Calculated properties

compound  symmetry  system  functional  remark  highest Γ-point phonon frequency [cm^-1]  observed
CoAl2  Fm-3m  -  EAM (force field)  without LO-TO splitting  253  -
wolframite-type ScNbO4  P2/c  -  DFT-PBEsol  without LO-TO splitting  808  -
CaCuO2  P4/mmm  +0.75% [110] uniaxial strain  PET-MAD-S 1.6 (machine-learned potential)  without LO-TO splitting  585  CaCuO2 (infinite-layer, P4/mmm): highest zone-centre phonon = 573 cm⁻¹ (film, 300 K, infrared reflectivity)
BMn2  I4/mcm  8 GPa  DFT-PBEsol  without LO-TO splitting  660  -
Cs2SnCl4Br2  C2/m  -  DFT (LDA)  without LO-TO splitting  284  -
CN2O2Y2  P-3m1  -  DFT-r2SCAN  without LO-TO splitting  2165  -
AgLaF4  P4/mmm  -  DFT (LDA)  without LO-TO splitting  386  -
COZr2  Pmma  -  SevenNet-0 (machine-learned potential)  without LO-TO splitting  592  -
Ba2H6Zn  P-3m1  -  r²SCAN+D4  without LO-TO splitting  1243  -
AgHf4Pt  P4/mmm  -  DFT-HSE06  without LO-TO splitting  176  -
BaO6SnW  P312  -  DFT-r2SCAN  without LO-TO splitting  781  -
PdPtGe  F-43m  -  PET-OMat-S (machine-learned potential)  without LO-TO splitting  208  -
NaRuF6  R-3  +1% biaxial strain in the (0001) plane, other dimensions held  DFT-PBEsol  doubtful: it relaxed to a cell whose proportions differ from the given one's by over 8%; without LO-TO splitting  652  -
Ag3AuSc4  P4/mmm  -  DFT-PBEsol  without LO-TO splitting  230  -
BaSr3O4  Pm-3m  -  SevenNet-0 (machine-learned potential)  without LO-TO splitting  274  -
BaGa2In2  I4/mmm  +3.6% (110) biaxial strain, out-of-plane dimension fixed  DFT-HSE06  without LO-TO splitting  178  -